{"formula": "Sr₂MgSb₂", "sg": "P-3m1", "xc": "LDA", "remark": "doubtful: the cell is unstable against strain in DFT", "elastic constant C11 [GPa]": 42.67, "elastic constant C12 [GPa]": 47.27, "elastic constant C13 [GPa]": 18.25, "elastic constant C33 [GPa]": 72.38, "elastic constant C44 [GPa]": 17.08}
{"formula": "BaSrNI", "sg": "P-3m1", "xc": "GGA-PBEsol", "remark": "doubtful: two programs disagree under PBEsol", "mean lattice thermal conductivity at 300 K [W/(m K)]": 1.498, "lattice thermal conductivity along the c axis at 300 K [W/(m K)]": 1.059, "mean lattice thermal conductivity at 300 K with a single isotope of each element [W/(m K)]": 1.499}
{"formula": "Mg₂Sr₃BaAs₄", "sg": "Cm", "case": "-0.75% [001] uniaxial strain", "xc": "r²SCAN", "remark": "without LO-TO splitting", "highest zone-center phonon frequency [cm-1]": 275}
{"formula": "full-Heusler SnPd₂Y", "xc": "r²SCAN", "formation energy [eV/atom]": -0.90}
{"formula": "H₄SnNCl₃", "sg": "R3", "case": "under 1.5 GPa", "xc": "HSE06+D3", "computed band gap [eV]": 2.01}
{"formula": "In₆Ni₂CuPd₃", "sg": "R-3", "xc": "GGA-PBEsol", "volume [Å³/atom]": 18.7}
{"formula": "Pb₅Si₃", "sg": "Pm", "xc": "rev-vdW-DF2", "remark": "doubtful: it includes the strain energy of another functional's geometry", "formation energy [eV/atom]": 0.49}
{"formula": "InAlGa₂N₂As₂", "sg": "Pm", "xc": "r²SCAN", "formation energy [eV/atom]": -0.44}
{"formula": "GaAs (gallium arsenide)", "case": "(110) in-plane biaxial strain of -1%", "observed": "unstrained GaAs (cubic, F-43m): band gap 1.35 eV", "xc": "HSE06", "computed band gap [eV]": 1.46}
{"formula": "Ba2LuAsO6", "sg": "Fm-3m", "xc": "MACE-MPA-0 (machine-learned potential)", "lowest optical phonon at the zone centre (negative if imaginary) [cm⁻¹]": 122.3}
{"formula": "SnO₂ (tin dioxide)", "sg": "C2/m", "observed": "SnO2 (phase not stated): band gap 3.6 eV (macroscopic bulk)", "xc": "DD-r2SCANH", "computed band gap [eV]": 4.80}
{"formula": "Li₂ClBr", "sg": "P-4m2", "xc": "HSE06", "computed band gap [eV]": 6.32}
{"formula": "layered perovskite strontium pyroniobate", "sg": "Cmc2₁", "observed": "band gap 3.9 eV (layered perovskite)", "xc": "r²SCAN", "computed smallest direct gap [eV]": 3.392}
{"formula": "Zn₄PbSSe₄", "sg": "R3m", "case": "cell parameters taken from CdZn₄SSe₄", "xc": "r²SCAN", "lowest optical phonon at the zone centre (negative if imaginary) [cm⁻¹]": -30.33}
{"formula": "AuPS₂", "sg": "Pm", "case": "(100) in-plane biaxial strain of +1%", "xc": "vdW-DF2", "computed smallest direct gap [eV]": 0.605}
{"formula": "SnAgCsCl₆", "sg": "P312", "xc": "PBEsol+SOC", "remark": "doubtful: it includes the strain energy of another functional's geometry", "formation energy [eV/atom]": -1.13}
{"formula": "W4Nb3Mo", "sg": "Cm", "case": "-0.75% biaxial strain in the (001) plane", "xc": "r²SCAN", "density of states within about 0.2 eV of the Fermi level [states/eV per atom]": 0.464, "energy relative to the unstrained cell [meV/atom]": 2.152, "mean in-plane stress, positive in tension [GPa]": -2.727}
{"formula": "hexagonal hafnium diboride", "observed": "formation enthalpy -80 kcal/mol (298 K)", "xc": "RPA@r2SCAN", "formation energy [eV/atom]": -1.03}
{"formula": "AlIn₂Ti₃", "sg": "P4/mmm", "xc": "AM05", "density of states within about 0.2 eV of the Fermi level [states/eV per atom]": 0.972}
{"formula": "Al₅As₄Sb", "sg": "I-4m2", "xc": "r²SCAN", "shear modulus (Hill average) [GPa]": 41.88, "Young's modulus (Hill average) [GPa]": 105.1, "elastic constant C11 [GPa]": 135.6, "elastic constant C12 [GPa]": 26.81, "elastic constant C13 [GPa]": 52.27}
{"formula": "TlPt₂Hf₂Sb", "sg": "I-42d", "xc": "r2SCAN+D3(BJ)", "formation energy [eV/atom]": -0.88}
{"formula": "Zn₂Be₂Se₃S", "sg": "Cm", "xc": "WC", "remark": "doubtful: it includes the strain energy of another functional's geometry", "formation energy [eV/atom]": -0.78}
{"formula": "Au₃CaB", "sg": "P-6m2", "xc": "GGA-PBEsol", "resistivity times mean free path, ρλ (along c) [10⁻¹⁶ Ω m²]": 7.467}
{"formula": "Zr₃Mg", "sg": "Cmcm", "xc": "GGA-PBEsol", "lattice constant a [Å]": 6.493, "lattice constant b [Å]": 10.80, "lattice constant c [Å]": 5.034, "density [g/cm³]": 5.604, "mean distance to the nearest neighbour [Å]": 3.088}
{"formula": "Cd₅ZnS₄Se₂", "sg": "Cm", "xc": "GGA-PBEsol", "bulk modulus [GPa]": 60}
{"formula": "MgRb₂I₄", "sg": "I4/mmm", "xc": "HSE06", "computed band gap [eV]": 3.53}
{"formula": "LaAuZnAl2", "sg": "I-4m2", "xc": "HSE06", "density of states within about 0.2 eV of the Fermi level [states/eV per atom]": 0.328, "shear modulus (Hill average) [GPa]": 47.08, "Young's modulus (Hill average) [GPa]": 119.3, "elastic constant C11 [GPa]": 154.3, "elastic constant C12 [GPa]": 33.53, "elastic constant C13 [GPa]": 63.35}
{"formula": "AuAlO2", "sg": "Pna21", "xc": "r²SCAN", "remark": "without LO-TO splitting", "highest zone-center phonon frequency [cm-1]": 901}
{"formula": "AlMoV₄", "sg": "P4/mmm", "case": "under 4 GPa", "xc": "r²SCAN", "density of states within about 0.2 eV of the Fermi level [states/eV per atom]": 0.760}
{"formula": "orthorhombic osmium diboride", "sg": "Pmmn", "case": "under 1.5 GPa", "observed": "OsB2 (Pmmn) at ambient pressure: electron–phonon coupling constant 0.5 (by McMillan's formula, inverted McMillan formula)", "xc": "GGA-PBEsol", "electron-phonon coupling constant λ": 0.466, "electrons' mean free path at 300 K [nm]": 6.746}
{"formula": "AuRhFe₂", "sg": "C2/m", "xc": "r²SCAN", "volume [Å³/atom]": 14.0}
{"formula": "NbRb₂O₃F", "sg": "I4mm", "xc": "GGA-PBEsol", "remark": "without LO-TO splitting", "highest zone-center phonon frequency [cm-1]": 781}